Calculated properties

Ba₂PbTiO₆ (Fm3̄m), (001) in-plane biaxial strain of +3% by GLLB-SC -> theoretical electronic band gap 2.82 eV
Sc2MnPt9 (I4/mmm), I4/mmm order with 56% unlike pairs by DFT (PBEsol) -> magnetic moment per atom 0.32 μ_B/atom
In₄Bi (P3̄m1), shear strain of +3.6% between the [0001] and [112̄0] directions by r2SCAN+D3(BJ) -> optical reflectivity at a wavelength of 589 nm 85.47 %, index of refraction at 589 nm 1.653, imaginary refractive index (589 nm) 6.202, index of refraction at 193 nm 0.162, imaginary refractive index (193 nm) 1.903
Na₂HgMnCl₆ (R3), spin-polarized, FM by M08-SO -> magnetic moment per atom 0.50 μ_B/atom
Ba₃Tl₂O₆ (I4/mmm) by r2SCAN meta-GGA -> formation enthalpy -1.98 eV/atom
MnTeS₂ (R3̄m), (0001) in-plane biaxial strain of +2% by DFT (PBEsol) -> strain perpendicular to the (0001) plane -1.034 %
Sc3Al2N5 (I-4m2) by DFT (PBEsol) -> formation enthalpy -1.57 eV/atom
Y₂Co₂In (P4/mbm) by PET-OMat-S (machine-learned potential) -> lowest zone-centre optic mode frequency (negative when imaginary) 87.53 cm⁻¹
Ti3SnO (Pm-3m) by MS-B86bl -> theoretical electronic band gap 0.00 eV
Al3GaGe4Se4 (Pm) by DFT-LDA -> volume 23.4 Å³/atom
LuHfNO₂ (Imma) by MACE-MPA-0 (machine-learned potential) (remark: without LO-TO splitting) -> top zone-centre optical mode 739 cm⁻¹
KCu₃S₂ (R3̄m) by vdW-DF-C09 -> volume 17.7 Å³/atom [expt.: KCu3S2 (C2/m): volume 18.23 Å³/atom (diffraction)]